First-principles data

r²SCAN run on SmRh3Si2 (space group P6/mmm) finished: shear elastic modulus = 108 GPa, Young's modulus E = 272 GPa
GGA-PBEsol run on triclinic SrGe₇P₁₀ (space group P1) finished: shear elastic modulus = 26 GPa, Young's modulus E = 65 GPa
r²SCAN run on tetragonal InBa₂O₃Br (space group P4/nmm) finished: shear elastic modulus = 33 GPa, Young's modulus E = 82 GPa
r²SCAN run on monoclinic BiNa₃O₄ (space group P2/c) finished: shear elastic modulus = 46 GPa, Young's modulus E = 113 GPa
r²SCAN run on La3YO6 (space group Ia-3) finished: shear elastic modulus = 46 GPa, Young's modulus E = 123 GPa
r2SCAN+rVV10 run on tetragonal La₄AsTe₇ (space group P4̄m2) finished: shear elastic modulus = 32 GPa, Young's modulus E = 81 GPa
r²SCAN run on tetragonal In₃AgZr₄ (space group I4/mmm) finished: shear elastic modulus = 40 GPa, Young's modulus E = 105 GPa
r²SCAN run on orthorhombic Y₃Sb₂Se (space group Immm) finished: shear elastic modulus = 43 GPa, Young's modulus E = 107 GPa
r2SCAN+U run on triclinic Mo₁₂Zn₁₁Na₂O₄₈ (space group P1) finished: shear elastic modulus = 24 GPa, Young's modulus E = 64 GPa
r²SCAN run on karrooite (magnesium dititanate) (space group Cmcm) finished: shear elastic modulus = 79 GPa, Young's modulus E = 207 GPa [measured: Young's modulus 250 GPa (298 K)]
r2SCAN+D4 run on rhombohedral GaGeSe (space group R3̄m) finished: shear elastic modulus = 23 GPa, Young's modulus E = 57 GPa
r²SCAN run on D019 trititanium aluminide finished: shear elastic modulus = 65 GPa, Young's modulus E = 165 GPa [measured: shear modulus 59 GPa, Young's modulus 145 GPa (α2)]
r²SCAN run on tetragonal ordered In₀.₅Al₀.₅Sb (space group I4̄2d) finished: shear elastic modulus = 27 GPa, Young's modulus E = 69 GPa
r²SCAN run on monoclinic AlCo₃Si₅ (space group C2/c) finished: shear elastic modulus = 62 GPa, Young's modulus E = 167 GPa
r2SCAN+rVV10 run on CrNi5 (space group Cmmm) finished: shear elastic modulus = 108 GPa, Young's modulus E = 275 GPa
r²SCAN run on rhombohedral SnScO₂ (space group R3̄m) finished: shear elastic modulus = 58 GPa, Young's modulus E = 151 GPa
r²SCAN run on PrNiGe3 (space group Cmmm) finished: shear elastic modulus = 71 GPa, Young's modulus E = 173 GPa
r²SCAN run on monoclinic RbPO₃ (rubidium metaphosphate) (space group P2₁/c) finished: shear elastic modulus = 15 GPa, Young's modulus E = 38 GPa
r²SCAN run on hexagonal Hf₃SiN₂ (space group P6₃/mmc) finished: shear elastic modulus = 122 GPa, Young's modulus E = 308 GPa
r²SCAN run on Mn6Rh5Ga (space group Cmmm) finished: shear elastic modulus = 89 GPa, Young's modulus E = 226 GPa
r2SCAN+U run on triclinic ZnNi₈Co₃P₈O₃₂ (space group P1) finished: shear elastic modulus = 56 GPa, Young's modulus E = 143 GPa
r2SCAN+rVV10 run on trigonal ZnNi₈ (space group P3̄1m) finished: shear elastic modulus = 101 GPa, Young's modulus E = 261 GPa
r2SCAN+U run on monoclinic Cu₂VO₇As (space group Cm) finished: shear elastic modulus = 42 GPa, Young's modulus E = 110 GPa
r²SCAN run on cubic PdOsNb₆ (space group Pm3̄) finished: shear elastic modulus = 92 GPa, Young's modulus E = 242 GPa
r²SCAN run on hexagonal Ga₂Dy (space group P6/mmm) finished: shear elastic modulus = 64 GPa, Young's modulus E = 153 GPa
r²SCAN run on tetragonal AcLiN (space group P4/nmm) finished: shear elastic modulus = 27 GPa, Young's modulus E = 68 GPa
r²SCAN run on Zn7Rh(O2)8 (space group P-1) finished: shear elastic modulus = 68 GPa, Young's modulus E = 178 GPa
r²SCAN run on rhombohedral NbThC₂ (space group R3̄m) finished: shear elastic modulus = 137 GPa, Young's modulus E = 336 GPa
r²SCAN run on tetragonal Cu₁₂Ca (space group I4/mmm) finished: shear elastic modulus = 45 GPa, Young's modulus E = 121 GPa
GGA-PBEsol run on layered perovskite distrontium ruthenate finished: shear elastic modulus = 68 GPa, Young's modulus E = 178 GPa [measured: shear modulus 66.8 GPa (a Voigt average, at room temperature, from the elastic constants, on a single crystal)]
r²SCAN run on orthorhombic Sn₁₅Cu₄₈Sb (space group Fmm2) finished: shear elastic modulus = 43 GPa, Young's modulus E = 114 GPa
r²SCAN run on orthorhombic Al₂AuGd (space group Cmcm) finished: shear elastic modulus = 61 GPa, Young's modulus E = 153 GPa